DFT results

crystal, space group, system, experimental value, method, remark, result
cubic Al2Sc6CO, Fm-3m, -, -, DFT-r2SCAN, -, resistivity at 300 K 25.2 μΩ cm
4H-SiC, -, "+3% shear, axes [0001] and [1-100]", "unstrained SiC (3-layer polytype, F-43m): highest zone-centre phonon = 795 cm⁻¹ (Raman)", Tersoff (force field), without LO-TO splitting, highest zone-center phonon 988 cm-1
hexagonal calcium indium germanide (CaInGe), P63/mmc, -, -, DFT (LDA), -, formation energy -0.43 eV/atom
monoclinic ordered Hf0.25Zr0.75C, Cm, with the lattice vectors of HfZr3B4, -, PET-OMAD-S (machine-learned potential), without LO-TO splitting, highest zone-center phonon 501 cm-1
SnSe2, I4/mcm, -, SnSe2 (P-3m1): volume = 25.64 Å³/atom (diffraction), r²SCAN+rVV10, -, volume 25.3 Å³/atom
hexagonal cesium zinc arsenide (CsZnAs), P-6m2, -, -, DFT-PBEsol, without LO-TO splitting, highest zone-center phonon 235 cm-1
YHf2Ir2, Fmmm, -, -, PET-OMat-S (machine-learned potential), -, volume 21.9 Å³/atom
TiTaPtAl5, P4/mmm, -, -, DFT-r2SCAN, -, density 7.455 g/cm³; mean distance to the nearest neighbour 2.713 Å; lattice constant a 3.837 Å; lattice constant c 8.455 Å; mean distance from the Pt site to its 12 nearest neighbours 2.792 Å
monoclinic mercury zinc cadmium selenide (HgZnCdSe3), Cc, -1% strain applied along the [010] axis, -, DFT-PBEsol, -, "energy relative to the unstrained cell 0.437 meV/atom; uniaxial stress, positive in tension -0.534 GPa"
orthorhombic Pt2Pd2Zn intermetallic, Immm, -, -, PBEsol+DMFT, -, largest lasting moment of a d shell in the paramagnet 0.059 μB; largest instantaneous moment of a d shell 0.697 μB; mass enhancement of the quasiparticles 1.053
triclinic zirconium gold chloride (ZrAuCl6), P-1, -, -, DFT (LDA), -, density of states within about 0.2 eV of the Fermi level 0.564 states/eV per atom
zinc-blende Si0.5Ge0.5, -, -, -, PET-OMAD-S (machine-learned potential), -, formation energy 0.01 eV/atom
YAl2N3, Cmc21, -, -, HSE06+BSE, -, refractive index at 589 nm with excitons 2.349
orthorhombic vanadium carbide (V3C), Cmcm, -, -, DFT-PBEsol, -, formation energy -0.40 eV/atom
trigonal sodium silver cadmium sulfide (NaAgCdS2), P3m1, -, -, TASK, doubtful, hole mass (harmonic mean over directions) 0.445 m_e
tetragonal cadmium magnesium sulfide (CdMg2S3), I-4m2, -, -, DFT-PBEsol, without LO-TO splitting, highest zone-center phonon 369 cm-1
trigonal calcium gallium selenide (Ca2Ga2Se5), P-3m1, -, -, HSE06+D3, -, calculated band gap 0.89 eV
cubic SnY6GeC2, Fm-3m, -, -, DFT-PBEsol, -, volume 22.1 Å³/atom
BaCu2InSn, I-4m2, -, -, DFT-PBEsol, -, resistivity at 300 K 21.3 μΩ cm
monoclinic silver gold tin oxide (AgAuSnO2), C2/c, -, -, DFT-r2SCAN, -, density 8.945 g/cm³; mean distance to the nearest neighbour 2.095 Å; lattice constant a 8.248 Å; lattice constant b 9.143 Å; lattice constant c 5.868 Å; β of the conventional cell 130.1 °
cubic titanium platinum silicide (TiPtSi), F-43m, -0.5% (001) biaxial strain, -, PET-MAD-S 1.6 (machine-learned potential), -, volume 16.8 Å³/atom
Mn4Fe2Si3Ge3, Imm2, -, -, DFT-r2SCAN, -, volume 14.3 Å³/atom
Mg2SCl2, R-3m, -, -, rev-vdW-DF2, -, calculated smallest direct gap 4.078 eV
trigonal V2TiS3Se3, P3m1, -, -, rVV10, -, formation energy -0.96 eV/atom
tetragonal palladium platinum silicide (PdPt7Si4), I-42m, -, -, DFT-HSE06, -, formation energy -0.86 eV/atom
ilmenite-type SnCaO3, -, -2% strain applied along the [11-20] axis, unstrained SnCaO3 (R-3): volume = 13.29 Å³/atom (diffraction), r²SCAN+D3(BJ)-ATM, -, volume 13.2 Å³/atom
TaIrZn, Imm2, on the lattice of TaIrAu, -, SevenNet-0 (machine-learned potential), doubtful: it relaxed to a cell whose proportions differ from the given one's by over 8%, lowest optical phonon at the zone centre (negative if imaginary) 79.34 cm⁻¹
LiY2AuO2Te2, P-4m2, +2.4% uniaxial strain along [100], -, DFT-r2SCAN, -, volume 20.0 Å³/atom
tetragonal GaCu2BSe4, I-4, -, -, LAK, doubtful: it includes the strain energy of another functional's geometry, energy of mixing from CuGaSe2 and CuBSe2 in the I-42d structure 8.365 meV/atom
monoclinic GaAlIn2P3As, Cm, -0.5% (010) biaxial strain, -, DFT-r2SCAN, -, lattice constant a 8.061 Å; lattice constant b 8.101 Å; lattice constant c 5.729 Å; density 4.386 g/cm³; mean distance to the nearest neighbour 2.433 Å; shortest distance from Al to its first shell of neighbours 2.386 Å
tetragonal MgRhCu2 intermetallic, P4/mmm, -, -, TM, -, volume 13.1 Å³/atom
In3Al2GaSb6, P31m, -, -, SevenNet-0 (machine-learned potential), -, volume 33.3 Å³/atom